DFT results

Q: What does Boltzmann equation in PET-MAD, on a structure that the potential relaxed and DFT didn't give for NaCu3Sn2O6 (space group C2/m) (temperature: 300, grain: 50)?
A: The proportion of lattice thermal conductivity due to interband phonon tunnelling at 300 K (Boltzmann transport, machine-learned interatomic potential) is 1.79 %, the relative contribution of four-phonon processes to the scattering of heat-carrying modes at 300 K, from the Boltzmann transport equation with a machine-learned potential is 16.5 %, the mean free path above which phonons carry half of the heat at 300 K (Boltzmann transport, machine-learned potential) is 104.5 nm, the κ_lat (a axis, 300 K, MLIP-BTE) is 9.34 W/(m·K), the lattice thermal conductivity κ_b at 300 K from BTE calculations with an ML potential is 6.80 W/(m·K) and the κ_L along c at 300 K (MLIP-BTE) is 18.87 W/(m·K).

Task: estimate the Boltzmann equation in PET-MAD, on a structure that the potential relaxed and DFT didn't result for Tl₂Cu₂Mo₉Te₁₁ (space group No. 15) (temperature: 300).
Answer: proportion of lattice thermal conductivity due to interband phonon tunnelling at 300 K (Boltzmann transport, machine-learned interatomic potential) 19.82 %, relative contribution of four-phonon processes to the scattering of heat-carrying modes at 300 K, from the Boltzmann transport equation with a machine-learned potential 9.2 %, mean free path above which phonons carry half of the heat at 300 K (Boltzmann transport, machine-learned potential) 47.1 nm, κ_lat (a axis, 300 K, MLIP-BTE) 0.68 W/(m·K), lattice thermal conductivity κ_b at 300 K from BTE calculations with an ML potential 0.57 W/(m·K) and κ_L along c at 300 K (MLIP-BTE) 0.77 W/(m·K)

Q: What does Boltzmann equation in PET-OMat, on a structure that the potential relaxed and DFT didn't give for CaV₂O₅ (space group No. 59) (temperature: 300)?
A: The proportion of lattice thermal conductivity due to interband phonon tunnelling at 300 K (Boltzmann transport, machine-learned interatomic potential) is 7.61 %, the relative contribution of four-phonon processes to the scattering of heat-carrying modes at 300 K, from the Boltzmann transport equation with a machine-learned potential is 9.8 %, the mean free path above which phonons carry half of the heat at 300 K (Boltzmann transport, machine-learned potential) is 7.0 nm, the κ_lat (a axis, 300 K, MLIP-BTE) is 4.10 W/(m·K), the lattice thermal conductivity κ_b at 300 K from BTE calculations with an ML potential is 4.99 W/(m·K) and the κ_L along c at 300 K (MLIP-BTE) is 2.68 W/(m·K).

Task: estimate the Boltzmann equation in PET-MAD, on a structure that the potential relaxed and DFT didn't result for CdSiSb₂ (space group No. 122) (temperature: 300).
Answer: proportion of lattice thermal conductivity due to interband phonon tunnelling at 300 K (Boltzmann transport, machine-learned interatomic potential) 1.21 %, relative contribution of four-phonon processes to the scattering of heat-carrying modes at 300 K, from the Boltzmann transport equation with a machine-learned potential 16.2 %, mean free path above which phonons carry half of the heat at 300 K (Boltzmann transport, machine-learned potential) 210.6 nm, κ_lat (a axis, 300 K, MLIP-BTE) 8.03 W/(m·K), lattice thermal conductivity κ_b at 300 K from BTE calculations with an ML potential 8.03 W/(m·K) and κ_L along c at 300 K (MLIP-BTE) 7.55 W/(m·K)

Task: estimate the Boltzmann equation in PET-OMat, on a structure that the potential relaxed and DFT didn't result for MnHfSiO₆ (space group No. 149) (temperature: 300).
Answer: proportion of lattice thermal conductivity due to interband phonon tunnelling at 300 K (Boltzmann transport, machine-learned interatomic potential) 1.80 %, relative contribution of four-phonon processes to the scattering of heat-carrying modes at 300 K, from the Boltzmann transport equation with a machine-learned potential 3.4 %, mean free path above which phonons carry half of the heat at 300 K (Boltzmann transport, machine-learned potential) 62.9 nm, κ_lat (a axis, 300 K, MLIP-BTE) 15.25 W/(m·K), lattice thermal conductivity κ_b at 300 K from BTE calculations with an ML potential 15.25 W/(m·K) and κ_L along c at 300 K (MLIP-BTE) 13.77 W/(m·K)

Q: What does Boltzmann equation in PET-MAD, on a structure that the potential relaxed and DFT didn't give for Mg₂SeS (space group No. 160) (temperature: 300, grain: 20)?
A: The proportion of lattice thermal conductivity due to interband phonon tunnelling at 300 K (Boltzmann transport, machine-learned interatomic potential) is 0.56 %, the relative contribution of four-phonon processes to the scattering of heat-carrying modes at 300 K, from the Boltzmann transport equation with a machine-learned potential is 10.8 %, the mean free path above which phonons carry half of the heat at 300 K (Boltzmann transport, machine-learned potential) is 76.4 nm, the κ_lat (a axis, 300 K, MLIP-BTE) is 23.43 W/(m·K), the lattice thermal conductivity κ_b at 300 K from BTE calculations with an ML potential is 23.43 W/(m·K) and the κ_L along c at 300 K (MLIP-BTE) is 15.70 W/(m·K).

Q: What does Boltzmann equation in PET-MAD, on a structure that the potential relaxed and DFT didn't give for Zn₂GaTaN₄ (space group No. 121) (temperature: 300)?
A: The proportion of lattice thermal conductivity due to interband phonon tunnelling at 300 K (Boltzmann transport, machine-learned interatomic potential) is 0.23 %, the relative contribution of four-phonon processes to the scattering of heat-carrying modes at 300 K, from the Boltzmann transport equation with a machine-learned potential is 4.4 %, the mean free path above which phonons carry half of the heat at 300 K (Boltzmann transport, machine-learned potential) is 217.9 nm, the κ_lat (a axis, 300 K, MLIP-BTE) is 60.22 W/(m·K), the lattice thermal conductivity κ_b at 300 K from BTE calculations with an ML potential is 60.22 W/(m·K) and the κ_L along c at 300 K (MLIP-BTE) is 50.85 W/(m·K).

Task: estimate the Boltzmann equation in PET-MAD, on a structure that the potential relaxed and DFT didn't result for YZn₃N₃ (space group No. 194) (temperature: 300).
Answer: proportion of lattice thermal conductivity due to interband phonon tunnelling at 300 K (Boltzmann transport, machine-learned interatomic potential) 3.93 %, relative contribution of four-phonon processes to the scattering of heat-carrying modes at 300 K, from the Boltzmann transport equation with a machine-learned potential 7.5 %, mean free path above which phonons carry half of the heat at 300 K (Boltzmann transport, machine-learned potential) 14.6 nm, κ_lat (a axis, 300 K, MLIP-BTE) 8.49 W/(m·K), lattice thermal conductivity κ_b at 300 K from BTE calculations with an ML potential 8.49 W/(m·K) and κ_L along c at 300 K (MLIP-BTE) 6.93 W/(m·K)

Task: estimate the Boltzmann equation in PET-MAD, on a structure that the potential relaxed and DFT didn't result for MgZn₂O₃ (space group No. 119) (temperature: 300).
Answer: proportion of lattice thermal conductivity due to interband phonon tunnelling at 300 K (Boltzmann transport, machine-learned interatomic potential) 0.57 %, relative contribution of four-phonon processes to the scattering of heat-carrying modes at 300 K, from the Boltzmann transport equation with a machine-learned potential 7.1 %, mean free path above which phonons carry half of the heat at 300 K (Boltzmann transport, machine-learned potential) 129.8 nm, κ_lat (a axis, 300 K, MLIP-BTE) 40.06 W/(m·K), lattice thermal conductivity κ_b at 300 K from BTE calculations with an ML potential 40.06 W/(m·K) and κ_L along c at 300 K (MLIP-BTE) 27.39 W/(m·K)

Q: What does Boltzmann equation in PET-MAD, on a structure that the potential relaxed and DFT didn't give for Ag₂AuRhS₄ (space group No. 10) (temperature: 300)?
A: The proportion of lattice thermal conductivity due to interband phonon tunnelling at 300 K (Boltzmann transport, machine-learned interatomic potential) is 1.46 %, the relative contribution of four-phonon processes to the scattering of heat-carrying modes at 300 K, from the Boltzmann transport equation with a machine-learned potential is 15.6 %, the mean free path above which phonons carry half of the heat at 300 K (Boltzmann transport, machine-learned potential) is 22.2 nm, the κ_lat (a axis, 300 K, MLIP-BTE) is 5.48 W/(m·K), the lattice thermal conductivity κ_b at 300 K from BTE calculations with an ML potential is 9.13 W/(m·K) and the κ_L along c at 300 K (MLIP-BTE) is 3.47 W/(m·K).

Task: estimate the Boltzmann equation in PET-MAD, on a structure that the potential relaxed and DFT didn't result for Al2SnO5 (space group C2/m) (temperature: 300, grain: 20).
Answer: proportion of lattice thermal conductivity due to interband phonon tunnelling at 300 K (Boltzmann transport, machine-learned interatomic potential) 3.10 %, relative contribution of four-phonon processes to the scattering of heat-carrying modes at 300 K, from the Boltzmann transport equation with a machine-learned potential 3.9 %, mean free path above which phonons carry half of the heat at 300 K (Boltzmann transport, machine-learned potential) 32.6 nm, κ_lat (a axis, 300 K, MLIP-BTE) 6.90 W/(m·K), lattice thermal conductivity κ_b at 300 K from BTE calculations with an ML potential 15.65 W/(m·K) and κ_L along c at 300 K (MLIP-BTE) 11.76 W/(m·K)

Task: estimate the Boltzmann equation in PET-MAD, on a structure that the potential relaxed and DFT didn't result for LaZnSbO (space group No. 129) (temperature: 300).
Answer: proportion of lattice thermal conductivity due to interband phonon tunnelling at 300 K (Boltzmann transport, machine-learned interatomic potential) 4.08 %, relative contribution of four-phonon processes to the scattering of heat-carrying modes at 300 K, from the Boltzmann transport equation with a machine-learned potential 15.3 %, mean free path above which phonons carry half of the heat at 300 K (Boltzmann transport, machine-learned potential) 12.8 nm, κ_lat (a axis, 300 K, MLIP-BTE) 3.79 W/(m·K), lattice thermal conductivity κ_b at 300 K from BTE calculations with an ML potential 3.79 W/(m·K) and κ_L along c at 300 K (MLIP-BTE) 1.30 W/(m·K)

Task: estimate the Boltzmann equation in PET-MAD, on a structure that the potential relaxed and DFT didn't result for Ba₈Y₆OF₃₂ (space group No. 146) (temperature: 300).
Answer: proportion of lattice thermal conductivity due to interband phonon tunnelling at 300 K (Boltzmann transport, machine-learned interatomic potential) 42.01 %, relative contribution of four-phonon processes to the scattering of heat-carrying modes at 300 K, from the Boltzmann transport equation with a machine-learned potential 6.2 %, mean free path above which phonons carry half of the heat at 300 K (Boltzmann transport, machine-learned potential) 19.0 nm, κ_lat (a axis, 300 K, MLIP-BTE) 1.18 W/(m·K), lattice thermal conductivity κ_b at 300 K from BTE calculations with an ML potential 1.18 W/(m·K) and κ_L along c at 300 K (MLIP-BTE) 1.32 W/(m·K)

Q: What does Boltzmann equation in PET-OMat, on a structure that the potential relaxed and DFT didn't give for CuZnAuSiTe4 (space group I-4) (temperature: 300)?
A: The proportion of lattice thermal conductivity due to interband phonon tunnelling at 300 K (Boltzmann transport, machine-learned interatomic potential) is 10.07 %, the relative contribution of four-phonon processes to the scattering of heat-carrying modes at 300 K, from the Boltzmann transport equation with a machine-learned potential is 22.4 %, the mean free path above which phonons carry half of the heat at 300 K (Boltzmann transport, machine-learned potential) is 18.4 nm, the κ_lat (a axis, 300 K, MLIP-BTE) is 1.13 W/(m·K), the lattice thermal conductivity κ_b at 300 K from BTE calculations with an ML potential is 1.13 W/(m·K) and the κ_L along c at 300 K (MLIP-BTE) is 0.82 W/(m·K).

Task: estimate the Boltzmann equation in PET-MAD, on a structure that the potential relaxed and DFT didn't result for K₂CdZn₂SnTe₆ (space group No. 15) (temperature: 300).
Answer: proportion of lattice thermal conductivity due to interband phonon tunnelling at 300 K (Boltzmann transport, machine-learned interatomic potential) 49.21 %, relative contribution of four-phonon processes to the scattering of heat-carrying modes at 300 K, from the Boltzmann transport equation with a machine-learned potential 14.3 %, mean free path above which phonons carry half of the heat at 300 K (Boltzmann transport, machine-learned potential) 6.7 nm, κ_lat (a axis, 300 K, MLIP-BTE) 0.35 W/(m·K), lattice thermal conductivity κ_b at 300 K from BTE calculations with an ML potential 0.32 W/(m·K) and κ_L along c at 300 K (MLIP-BTE) 0.19 W/(m·K)

Q: What does Boltzmann equation in PET-MAD, on a structure that the potential relaxed and DFT didn't give for GeO₂ (space group No. 15) (temperature: 300)?
A: The proportion of lattice thermal conductivity due to interband phonon tunnelling at 300 K (Boltzmann transport, machine-learned interatomic potential) is 7.34 %, the relative contribution of four-phonon processes to the scattering of heat-carrying modes at 300 K, from the Boltzmann transport equation with a machine-learned potential is 18.0 %, the mean free path above which phonons carry half of the heat at 300 K (Boltzmann transport, machine-learned potential) is 24.6 nm, the κ_lat (a axis, 300 K, MLIP-BTE) is 4.26 W/(m·K), the lattice thermal conductivity κ_b at 300 K from BTE calculations with an ML potential is 3.24 W/(m·K) and the κ_L along c at 300 K (MLIP-BTE) is 6.65 W/(m·K).
Measurements on GeO2 (P42/mnm) find a thermal conductivity of 52.9 W/(m K) (film, 1100 nm, along c, 300 K, time-domain thermoreflectance).

Task: estimate the Boltzmann equation in PET-MAD, on a structure that the potential relaxed and DFT didn't result for K3CuO3 (space group P21/c) (temperature: 300).
Answer: proportion of lattice thermal conductivity due to interband phonon tunnelling at 300 K (Boltzmann transport, machine-learned interatomic potential) 33.97 %, relative contribution of four-phonon processes to the scattering of heat-carrying modes at 300 K, from the Boltzmann transport equation with a machine-learned potential 12.3 %, mean free path above which phonons carry half of the heat at 300 K (Boltzmann transport, machine-learned potential) 9.8 nm, κ_lat (a axis, 300 K, MLIP-BTE) 1.19 W/(m·K), lattice thermal conductivity κ_b at 300 K from BTE calculations with an ML potential 1.22 W/(m·K) and κ_L along c at 300 K (MLIP-BTE) 1.26 W/(m·K)

Task: estimate the Boltzmann equation in PET-MAD, on a structure that the potential relaxed and DFT didn't result for Ge₂Si (space group No. 63) (temperature: 300).
Answer: proportion of lattice thermal conductivity due to interband phonon tunnelling at 300 K (Boltzmann transport, machine-learned interatomic potential) 0.30 %, relative contribution of four-phonon processes to the scattering of heat-carrying modes at 300 K, from the Boltzmann transport equation with a machine-learned potential 6.8 %, mean free path above which phonons carry half of the heat at 300 K (Boltzmann transport, machine-learned potential) 334.8 nm, κ_lat (a axis, 300 K, MLIP-BTE) 42.38 W/(m·K), lattice thermal conductivity κ_b at 300 K from BTE calculations with an ML potential 31.66 W/(m·K) and κ_L along c at 300 K (MLIP-BTE) 20.79 W/(m·K)

Q: What does Boltzmann equation in PET-MAD, on a structure that the potential relaxed and DFT didn't give for La₂(SeO₃)₃ (space group No. 62) (temperature: 300)?
A: The proportion of lattice thermal conductivity due to interband phonon tunnelling at 300 K (Boltzmann transport, machine-learned interatomic potential) is 33.21 %, the relative contribution of four-phonon processes to the scattering of heat-carrying modes at 300 K, from the Boltzmann transport equation with a machine-learned potential is 13.8 %, the mean free path above which phonons carry half of the heat at 300 K (Boltzmann transport, machine-learned potential) is 7.2 nm, the κ_lat (a axis, 300 K, MLIP-BTE) is 0.78 W/(m·K), the lattice thermal conductivity κ_b at 300 K from BTE calculations with an ML potential is 0.83 W/(m·K) and the κ_L along c at 300 K (MLIP-BTE) is 1.42 W/(m·K).

Task: estimate the Boltzmann equation in PET-MAD, on a structure that the potential relaxed and DFT didn't result for LiCu₅Ta₂Se₈ (space group No. 111) (temperature: 300).
Answer: proportion of lattice thermal conductivity due to interband phonon tunnelling at 300 K (Boltzmann transport, machine-learned interatomic potential) 2.02 %, relative contribution of four-phonon processes to the scattering of heat-carrying modes at 300 K, from the Boltzmann transport equation with a machine-learned potential 17.3 %, mean free path above which phonons carry half of the heat at 300 K (Boltzmann transport, machine-learned potential) 96.3 nm, κ_lat (a axis, 300 K, MLIP-BTE) 4.90 W/(m·K), lattice thermal conductivity κ_b at 300 K from BTE calculations with an ML potential 4.90 W/(m·K) and κ_L along c at 300 K (MLIP-BTE) 1.52 W/(m·K)

Task: estimate the Boltzmann equation in PET-MAD, on a structure that the potential relaxed and DFT didn't result for NaCu3TiSe4 (space group P-43m) (temperature: 300).
Answer: proportion of lattice thermal conductivity due to interband phonon tunnelling at 300 K (Boltzmann transport, machine-learned interatomic potential) 8.76 %, relative contribution of four-phonon processes to the scattering of heat-carrying modes at 300 K, from the Boltzmann transport equation with a machine-learned potential 14.2 %, mean free path above which phonons carry half of the heat at 300 K (Boltzmann transport, machine-learned potential) 14.6 nm, κ_lat (a axis, 300 K, MLIP-BTE) 1.77 W/(m·K), lattice thermal conductivity κ_b at 300 K from BTE calculations with an ML potential 1.77 W/(m·K) and κ_L along c at 300 K (MLIP-BTE) 1.77 W/(m·K)

Task: estimate the Boltzmann equation in PET-MAD, on a structure that the potential relaxed and DFT didn't result for Zn₂Pt₃O₈ (space group No. 166) (temperature: 300).
Answer: proportion of lattice thermal conductivity due to interband phonon tunnelling at 300 K (Boltzmann transport, machine-learned interatomic potential) 1.25 %, relative contribution of four-phonon processes to the scattering of heat-carrying modes at 300 K, from the Boltzmann transport equation with a machine-learned potential 7.3 %, mean free path above which phonons carry half of the heat at 300 K (Boltzmann transport, machine-learned potential) 160.6 nm, κ_lat (a axis, 300 K, MLIP-BTE) 31.78 W/(m·K), lattice thermal conductivity κ_b at 300 K from BTE calculations with an ML potential 31.78 W/(m·K) and κ_L along c at 300 K (MLIP-BTE) 6.75 W/(m·K)

Q: What does Boltzmann equation in PET-MAD, on a structure that the potential relaxed and DFT didn't give for Mg₄Zn₅V₆O₂₄ (space group No. 82) (temperature: 300)?
A: The proportion of lattice thermal conductivity due to interband phonon tunnelling at 300 K (Boltzmann transport, machine-learned interatomic potential) is 61.20 %, the relative contribution of four-phonon processes to the scattering of heat-carrying modes at 300 K, from the Boltzmann transport equation with a machine-learned potential is 7.6 %, the mean free path above which phonons carry half of the heat at 300 K (Boltzmann transport, machine-learned potential) is 4.1 nm, the κ_lat (a axis, 300 K, MLIP-BTE) is 1.45 W/(m·K), the lattice thermal conductivity κ_b at 300 K from BTE calculations with an ML potential is 1.45 W/(m·K) and the κ_L along c at 300 K (MLIP-BTE) is 0.93 W/(m·K).

Task: estimate the Boltzmann equation in PET-MAD, on a structure that the potential relaxed and DFT didn't result for Li2BeSi5 (space group P212121) (temperature: 300).
Answer: proportion of lattice thermal conductivity due to interband phonon tunnelling at 300 K (Boltzmann transport, machine-learned interatomic potential) 30.53 %, relative contribution of four-phonon processes to the scattering of heat-carrying modes at 300 K, from the Boltzmann transport equation with a machine-learned potential 13.9 %, mean free path above which phonons carry half of the heat at 300 K (Boltzmann transport, machine-learned potential) 3.6 nm, κ_lat (a axis, 300 K, MLIP-BTE) 1.45 W/(m·K), lattice thermal conductivity κ_b at 300 K from BTE calculations with an ML potential 1.50 W/(m·K) and κ_L along c at 300 K (MLIP-BTE) 1.17 W/(m·K)